In4Au3La [P4/mmm] (species: O2) was studied in r2SCAN, where its energy release (−ΔE) on reactive uptake of O2 equals 9.34 eV per molecule and its first-step O2 uptake by mass equals 1.1 %. Within r²SCAN+rVV10, Zn(NO3)2 [Pa-3] is found to have a total magnetic moment per atom of 0.00 μB per atom. Sr2SnS4 [Ama2] was studied in a fit to the RPA's screening (on r²SCAN's bands), where its screening wavenumber equals 1.24 Å⁻¹. ErMg3 [Pm-3m] was studied in PBEsol, at 300 K with vibrations, where its PBEsol volume at room temperature including vibrational effects equals 24.73 Å3/atom. Within r2SCAN, Pb3AuBa [C2/m] is found to have a total magnetic moment per atom of 0.00 μB per atom. cadmium tetraphosphide (CdP4) [P21/c] was studied in r²SCAN+rVV10, where its calculated Kane parameter E_p for the transition across the lowest direct bandgap equals 0.74 eV. MoHfCaH6 [F-43m] was studied in r2SCAN, where its mass per unit volume equals 6.43 g/cm³ and its E_hull (compound itself excluded from the hull) equals 22 meV/atom. Within r²SCAN+rVV10, Li2Ti3Bi4 [P63/mcm] (remark: the magnetic order is undecided) is found to have a total magnetic moment per atom of 0.35 μB per atom. Within r²SCAN+D3, BiIBr2 [C2/m] is found to have a total magnetic moment per atom of 0.00 μB per atom. AgLuO2 [P63/mmc] (temperature: 300) was studied in Boltzmann equation in PET-MAD (on a structure that the potential relaxed and DFT didn't), where its thermal-conductivity-weighted median phonon mean free path at room temperature from the BTE with a machine-learning interatomic potential equals 91.5 nm. CuAgI2 [I-42d] was studied in r²SCAN+D4, averaged at 300 K, where its direction-averaged hole mass equals 0.96 m_e. Within LDA, tricobalt boride (Co3B) [Pnma] (compare: mixture) is found to have a DFT-LDA atomic volume of 8.73 Å3/atom, a formation energy in the local density approximation of -0.240 eV/atom and a highest LDA on-site magnetic moment of 1.06 μB. In experiments on Co3B (Pnma), the volume is 9.54 Å³/atom (diffraction). Within a learned potential, Reuss's bound at 300 K, on a structure that the potential relaxed and DFT didn't, Tl3CdTb2 [P3m1] is found to have a bulk modulus in the Reuss approximation at room temperature computed with a machine-learned force field of 61.3 GPa. Within r²SCAN, from the Fermi surface, zinc-blende silver(I,III) oxide is found to have an average Drude plasma frequency of 4.15 eV. Within r²SCAN+rVV10, GaZnSiAs3 [Cm] is found to have a hole effective mass in the heaviest direction of 14.16 m_e, a splitting between the top two valence bands at the VBM of 0.36 eV, a closest approach in energy of the next band to the lowest conduction band in the vicinity of the CBM of 0.90 eV, a smallest separation ΔE_min to the next band for near-edge hole states of 0.29 eV, an energy separation between the CBM and the opposite-spin conduction band edge of 0.00 eV and an absolute VBM offset between spin channels of 0.00 eV. Within r²SCAN+rVV10, Pb3TlS3F [R3m] is found to have a total magnetic moment per atom of 0.00 μB per atom. Within r²SCAN+rVV10, TiGe2O6 [R3] (NSP calculation) is found to have a volume per atom of 10.3 Å3/atom. Li4CaAs2 [P63/mmc] was studied in HSE06, where its calculated E_g^dir equals 2.22 eV. ReSi2N4 [R3m] was studied in r2SCAN, where its volume per atom equals 10.6 Å3/atom. copper monoselenide (CuSe) [P4/nmm] was studied in r²SCAN+rVV10, where its lowest principal plasma energy equals 4.29 eV, its flat-surface absorptance averaged over the solar spectrum equals 36 %, its localized surface plasmon resonance quality factor −ε_1/ε_2 at 633 nm equals 3.32 and its optical reflectivity at a wavelength of 633 nm equals 79 %. Within PBEsol with the coupling to phonons, BeCaSi [P-6m2] is found to have an electronic specific heat coefficient γ of 3.87 mJ/(mol K²). Within r2SCAN, Rb2Cu2SnTe4 [Fmm2] is found to have a CBM effective mass of 0.48 m_e. Ga4AlN5 [Imm2] was studied in HSE06, where its volume per atom equals 11.2 Å3/atom. Within r²SCAN, of the electrons alone, at long wavelengths, NaTlCl3 [R3] is found to have a double refraction of 0.002 and a refractive index of 1.810.